Computed values

We ran vdW-DF-cx on alpha-uranium disilicide and found that its mean atomic volume is 17.7 A^3/atom. Experimentally, USi2 (I41/amd) has a volume of 18.14 Å³/atom (diffraction).

We ran HSEsol on antimony sulfide bromide (space group Pnma) and found that its mean atomic volume is 26.6 A^3/atom. Measurements on it find a volume of 26.18 Å³/atom (diffraction).

When NaCaB5O6(OH)6·5H2O (space group P-1) is calculated with BEEF-vdW, the mean atomic volume is 9.1 A^3/atom. Measurements on NaCaB5O6(OH)6·5H2O (P-1) find a volume of 8.61 Å³/atom (diffraction).

We ran LAK on vanadium trichloride (space group R-3) and found that its mean atomic volume is 23.3 A^3/atom. As measured, VCl3 (R-3) has a volume of 22.62 Å³/atom (diffraction).

When chromous sulfide (space group C2/c) is calculated with revPBE+D3 (remark: D3 may have made this false), the mean atomic volume is 15.8 A^3/atom. Measurements on CrS (P63/mmc) find a volume of 14.81 Å³/atom (diffraction).

When caesium (space group Im-3m) is calculated with r²SCANh, the mean atomic volume is 123.6 A^3/atom. In the lab, it shows a volume of 110.45 Å³/atom (5 K, diffraction).

When zircon-type scandium(III) phosphate is calculated with DFT-LDA, the mean atomic volume is 10.1 A^3/atom. Experiment gives ScPO4 (I41/amd) a volume of 10.50 Å³/atom (diffraction).

We ran r²SCANh on spinel mercury chromium selenide and found that its mean atomic volume is 22.6 A^3/atom.

We ran r²SCAN on α-quartz-type gallium(III) arsenate and found that its mean atomic volume is 13.8 A^3/atom. When it is measured, the volume is 13.61 Å³/atom (173 K, diffraction).

When layered perovskite SRO214 is calculated with AM05, the mean atomic volume is 13.4 A^3/atom. In the lab, it shows a volume of 13.60 Å³/atom (diffraction).

When rock-salt zirconium(III) nitride is calculated with vdW-DF2, the mean atomic volume is 12.8 A^3/atom. In the lab, it shows a volume of 11.99 Å³/atom (diffraction).

When AlB2-type tantalum diboride (space group P6/mmm) is calculated with BEEF-vdW, the mean atomic volume is 9.2 A^3/atom. In experiments on TaB2 (P6/mmm), the volume is 8.81 Å³/atom (diffraction).

When D024 ZrPd3 (space group P63/mmc) is calculated with revPBE, the mean atomic volume is 16.6 A^3/atom. As measured, it has a volume of 15.74 Å³/atom (diffraction).

When indium monoiodide (space group Cmcm) is calculated with HSE06+D3, the mean atomic volume is 34.5 A^3/atom. Experimentally, it has a volume of 37.20 Å³/atom (diffraction).

We ran r²SCANh on anti-CdCl2-type yttrium hypocarbide and found that its mean atomic volume is 23.2 A^3/atom. Experiment gives it a volume of 22.71 Å³/atom (diffraction).

We ran PET-OMat (a learned potential that was trained on PBE), at its own relaxed structure and not DFT's on Lu5In3 (space group P63/mcm) and found that its mean atomic volume is 27.2 A^3/atom.

When otavite (CdCO3) (space group R-3c) is calculated with r²SCAN+rVV10, the mean atomic volume is 11.3 A^3/atom. Experiment gives it a volume of 11.39 Å³/atom (diffraction).

We ran BLYP on B1 sodium hydride and found that its mean atomic volume is 14.2 A^3/atom. Experimentally, it has a volume of 14.53 Å³/atom (diffraction).

We ran r²SCAN+rVV10 on sulvanite Cu3NbSe4 (space group P-43m) and found that its mean atomic volume is 22.1 A^3/atom.

We ran HSE on Sn<sub>4</sub>Ni<sub>3</sub> (space group C2/m) and found that its mean atomic volume is 17.6 A^3/atom. When it is measured, the volume is 17.86 Å³/atom (diffraction).

We ran r²SCAN on 2H-tungsten(IV) selenide and found that its mean atomic volume is 21.8 A^3/atom. When WSe2 (P63/mmc) is measured, the volume is 20.26 Å³/atom (diffraction).

We ran r²SCAN+D4 on pyrite FeS2 (space group Pa-3) and found that its mean atomic volume is 13.0 A^3/atom. In experiments on it, the volume is 13.25 Å³/atom (295 K, diffraction).

We ran GGA-PBE on half-Heusler TiCoSb (space group F-43m) and found that its mean atomic volume is 17.1 A^3/atom.

We ran LAK on monoclinic thorium dicarbide and found that its mean atomic volume is 16.2 A^3/atom. Experimentally, ThC2 (C2/c) has a volume of 14.69 Å³/atom (diffraction).

We ran r²SCAN0 on delafossite CrPdO<sub>2</sub> and found that its mean atomic volume is 11.1 A^3/atom.

When cubic yttrium sesquioxide is calculated with PBE0, the mean atomic volume is 14.8 A^3/atom. Experimentally, it has a volume of 14.87 Å³/atom (diffraction).

We ran vdW-DF3-opt2 on scheelite lithium yttrium tetrafluoride and found that its mean atomic volume is 12.0 A^3/atom. In experiments on it, the volume is 11.93 Å³/atom (diffraction).

When vanadyl molybdate (space group P4/n) is calculated with r²SCAN+rVV10, the mean atomic volume is 12.7 A^3/atom. Measurements on VMoO5 (P4/n) find a volume of 13.30 Å³/atom (diffraction).

We ran vdW-DF2 on L12 IrMn<sub>3</sub> (space group Pm-3m) and found that its mean atomic volume is 13.5 A^3/atom.

We ran optB88-vdW on dimercury difluoride (space group I4/mmm) and found that its mean atomic volume is 19.1 A^3/atom. When HgF (I4/mmm) is measured, the volume is 18.25 Å³/atom (diffraction).

We ran PET-OMat (a learned potential that was trained on PBE), at its own relaxed structure and not DFT's on molybdenum(III) bromide (space group Pmmn) (remark: in space group P6_3/mcm) and found that its mean atomic volume is 35.6 A^3/atom. As measured, it has a volume of 28.70 Å³/atom (298 K, diffraction).

When IrHo (space group Pm-3m) is calculated with HSE06+D3, the mean atomic volume is 18.5 A^3/atom. Experimentally, it has a volume of 19.36 Å³/atom (diffraction).